Simulation summary

crystal  space group  case  functional  result  experimental value
Ba3SiO5  I4/mcm, #140  substitutional Bi on the Ba site (10-fold site), 1 out of 12  HSEsol  calculated maximum bandgap in the neighbourhood of the Fermi energy 1.615 eV; calculated E_LUMO − E_HOMO 1.615 eV; total spin moment per cell 1 μB  -
MgS (001) surface  P4_2/mnm, #136  slab thickness = 10.2 Å  DFT-LDA  calculated minimum vertical band gap 3.129 eV  -
TiNb2Mo3 (010) surface  Cmm2, #35  slab thickness = 6.8 Å  r2SCAN meta-GGA  average distance from each atom to its closest neighbor 2.713 Å; slab thickness d between the centres of the outermost atoms 4.606 Å; shortest interatomic distance 2.664 Å  -
AuGa  -  film with its surfaces parallel to the (10-10) planes, ~10 Å thick, outermost Ga replaced by In  HSEsol+SOC  calculated band gap 0.0 eV  -
SrRuIr2Ga4  R-3m, #166  substitutional Na on the Sr site, 1 out of 4  HISS  average DOS within approximately ±0.4 eV of the Fermi level 0.286 states/eV per atom  -
Sr3LaTaAl3O12  Amm2, #38  neutral O vacancy (site 6 of 7), 40-atom supercell, referenced to the pure elements  DFT (PBEsol)  formation energy E_f 0.6 eV  -
MgCd4S3Te2  I-4m2  (100) surface, 4.3 Å film  HSE12s  calculated minimum vertical band gap 2.407 eV  -
Na3CrO4  I-42m, #121  -  DFT (PBEsol)  total magnetic moment per atom 0.1 μ_B/atom  -
AgCNS  Pnnm, #58  -  DD-r2SCANH  calculated maximum bandgap in the neighbourhood of the Fermi energy 4.685 eV; calculated E_LUMO − E_HOMO 4.685 eV  AgCNS (C2/c): band gap 3.4 eV (powder, nanostructure, diffuse reflectance)
NbMo  Pm-3m, #221  substitutional Hf on the Nb site, Hf doping level: 25%  r2SCAN meta-GGA  lattice parameter a 3.237 Å; avg. dopant–NN distance (8 neighbors) 2.803 Å; relative change in mean atomic volume 1.632 %  -
TaGaOCl4  C2  sheet, 1 layer  TM  electron affinity (EA) 5.0 eV  -
Hf2RuSi2  C2/m, #12  substitutional Mn on the Ru site, 1 out of 6  MACE-MPA-0 (machine-learned potential)  energy of substitution 0.5 eV  -